Within r2SCAN+rVV10, orthorhombic LiCl·H₂O (Cmcm) is found to have a formation energy from the elements of -1.5 eV/atom. Experiment gives it a formation enthalpy of -712.5 kJ/mol for LiH2ClO (powder, 298.15 K, National Bureau of Standards evaluation of thermochemical measurements).